Simulation summary

Within PET-OMat-S (machine-learned potential), Ni2FeMn (No. 47) (+1.2% shear strain between [010] and [001]) (remark: not the ground state; doubtful: it relaxed to a cell whose proportions differ from the given one's by over 8%) is found to have an energy relative to the unstrained cell of 0.563 meV/atom and a shear stress of 1.256 GPa.
TaGe (P63/mmc) (at 4 GPa, started as wurtzite) was studied in LDA, where its density of states within about 0.2 eV of the Fermi level equals 0.774 states/eV per atom and its mean Fermi velocity equals 4.226 10⁵ m/s.
In2TeS (Fmmm) was studied in PBEsol, where its volume equals 27.8 Å³ per atom.
Within PBE, β-NaFeO2-type MgSiN2 is found to have a lattice constant a of 5.309 Å, a lattice constant b of 6.495 Å, a lattice constant c of 5.027 Å, a density of 3.081 g/cm³, a mean distance to the nearest neighbour of 1.836 Å and a shortest distance from Mg to another atom of 2.081 Å. Experiment gives it a = 5.282, b = 6.459, c = 4.986 Å (293 K, powder XRD, on the paper's own axes) and a density of 3.12 g/cm³ (X-ray density, X-ray powder diffraction).
Within vdW-DF-cx, SnGe6Pb (No. 156) (+2.25% biaxial strain in the (0001) plane) is found to have a density of states within about 0.2 eV of the Fermi level of 0.079 states/eV per atom.
Within r2SCAN, LaCa2CP (No. 99) (at 6 GPa) is found to have a density of states within about 0.2 eV of the Fermi level of 0.271 states/eV per atom.
Within PBEsol, NaSb (No. 14) is found to have a bulk modulus of 22 GPa.
Sn2GeSi (R3m) was studied in GFN1-xTB (tight binding), where its lowest optical phonon at the zone centre (negative if imaginary) equals 11.01 cm⁻¹.